DFT results

We ran GGA-PBE on SrZrO3 (space group Imma) (-2.4% biaxial strain in the (001) plane, other dimensions held) and found that its mean nearest-neighbor separation is 2.155 Å, its shortest Zr nearest-neighbour distance is 2.070 Å and its maximum first-shell Zr–neighbour separation r_max is 2.082 Å.
When GaInO3 (gallium indium oxide) (space group R-3) is calculated with GGA-PBEsol, the atomic volume is 11.2 Å3/atom. Experimentally, GaInO3 (P63/mmc) has a volume of 11.42 Å³/atom (diffraction).
We ran GGA-PBEsol on the Sc-V-Cd compound ScVCd (space group I4mm) and found that its atomic volume is 18.0 Å3/atom.
We ran PET-MAD-S 1.6+D3(BJ) (machine-learned potential) on ordered AlSe0.875S0.125 (space group P3m1) (remark: without LO-TO splitting) and found that its highest-frequency Γ mode without LO–TO splitting is 456 1/cm.
We ran GGA-PBEsol on SnC (tin monocarbide) (space group P6_3mc) and found that its calculated E_g^dir is 0.820 eV.
When TiMoS4 (titanium molybdenum sulfide) (space group P-6m2) (pressurized to 6 GPa) is calculated with PBE+D3(BJ), the lattice constant a is 3.162 Å, the lattice constant c is 11.24 Å, the mass density is 4.640 g/cm3, the mean nearest-neighbor separation is 2.385 Å, the shortest Ti nearest-neighbour distance is 2.378 Å and the maximum first-shell Ti–neighbour separation r_max is 2.378 Å.
We ran MACE-MPA-0 (machine-learned potential) on CuZn2O3 (copper zinc oxide) (space group P6_3mc) (remark: without LO-TO splitting) and found that its highest-frequency Γ mode without LO–TO splitting is 469 1/cm.
When ordered ZnS0.5Se0.5 (space group R3m) is calculated with GGA-PBEsol (remark: without LO-TO splitting), the highest-frequency Γ mode without LO–TO splitting is 301 1/cm.
We ran DFT-LDA on Ca2HfSnO6 (space group C2/m) and found that its m_e* is 0.53 m₀.
We ran PBE+D3(BJ) on Pb2HgI6 (lead mercury iodide) (space group P3m1) and found that its formation energy from the elements is -0.80 eV per atom.
When TiHfGe2Si2 (space group C2) (lattice parameters set to TiTaGe2Si2 values) is calculated with r²SCAN, the density of states within about 0.2 eV of the Fermi energy is 0.310 states/eV per atom.
When ordered Zr0.5Ti0.5N (space group Cmmm) (ε_biax = +1% in the (010) plane) is calculated with r²SCAN, the maximum first-shell Ti–neighbour separation r_max is 2.245 Å and the strain perpendicular to the (010) plane is -0.645 %.